First-principles data

Calculations on LiSn2B4 (Amm2) with DFT-LDA yield an average volume per atom of 15 Å³ per atom. With DFT-LDA, we obtain for ScGe₂SbTe₅ (P3m1) a theoretical electronic band gap of 0.4 eV. With DFT (PBEsol), we obtain for Zr₃SnPb₂O₉ (P4/mmm) a ρ of 7.435 g/cm³, an avg. NN distance r_NN of 2.238 Å, a unit-cell parameter a of 4.137 Å, a unit-cell edge length c of 12.41 Å and a mean distance d_avg of the 6 nearest atoms from the Zr site of 2.068 Å. Calculations on AlCu₆Ir (R-3m) (-3% biaxial strain in the (0001) plane) with MACE-MPA-0 (machine-learned potential) yield an average volume per atom of 12 Å³ per atom. With optB88-vdW, we obtain for ordered W₀.₅Mo₀.₅Si₂ (Cmme) (+1% biaxial strain in the (010) plane) an average volume per atom of 14 Å³ per atom. With DFT (PBE), we obtain for ordered Sn₀.₂₅Ge₀.₂₅Si₀.₅O₂ (Pm) (-1% biaxial strain in the (010) plane) a unit-cell parameter a of 4.372 Å, a b of 2.912 Å, a unit-cell edge length c of 8.895 Å, a ρ of 5.507 g/cm³, an avg. NN distance r_NN of 1.843 Å and a smallest first-neighbour distance of oxygen of 1.785 Å. With DFT (PBE), we obtain for SnZrBa₂O₆ (P4/mmm) a C33 of 275.1 GPa, a C44 of 85.80 GPa, a Voigt-Reuss-Hill Poisson ratio ν_VRH of 0.240, an aggregate compressional wave velocity V_P of 6.364 km/s, an isotropic aggregate V_S of 3.722 km/s and a Debye temperature from elastic constants of 499.9 K. With SevenNet-l3i5 (machine-learned potential), we obtain for Ru₃ZrB₂ (P6/mmm) (remark: without LO-TO splitting) a top zone-centre optical mode of 622 cm^-1. With MS2, we obtain for TaNaSeS (P-6m2) a theoretical minimum direct band gap of 1.080 eV. Calculations on ZrCdCSe (P3m1) with DFT (PBE) yield a unit-cell parameter a of 4.024 Å, a unit-cell edge length c of 6.589 Å, a ρ of 5.295 g/cm³, an avg. NN distance r_NN of 2.229 Å, a smallest first-neighbour distance of cadmium of 2.346 Å and a maximum first-shell Cd–neighbour separation r_max of 2.346 Å. With PBEsol+D3(BJ), we obtain for β-beryllium monoxide an average volume per atom of 7 Å³ per atom. Experiment gives it a volume of 6.97 Å³/atom (diffraction). With DFT-LDA, we obtain for anhydrous lithium hydroxide (P4/nmm) (-2% biaxial strain in the (001) plane) a theoretical minimum direct band gap of 4.339 eV.